DFT results

alpha-Pd3Nb, +1.8% shear, axes [110] and [001] | r2SCAN (remark: without LO-TO splitting) | highest Γ-point phonon frequency: 207 cm⁻¹
Bi2Ga2AlSb5 in R3m, on the lattice of In2Ga2AlSb5 | PBEsol (remark: without LO-TO splitting) | highest Γ-point phonon frequency: 308 cm⁻¹
CoFeMn2Ba2P4 in C222, #21 | PBEsol (remark: without LO-TO splitting) | highest Γ-point phonon frequency: 435 cm⁻¹
indium niobate (InNbO4) in F-43m, #216, with the lattice vectors of YNbO4 | r2SCAN+D3(BJ) (remark: without LO-TO splitting) | highest Γ-point phonon frequency: 879 cm⁻¹; vs experimental value: unstrained InNbO4 (P2/c): highest zone-centre phonon 817 cm⁻¹ (powder, Raman spectroscopy)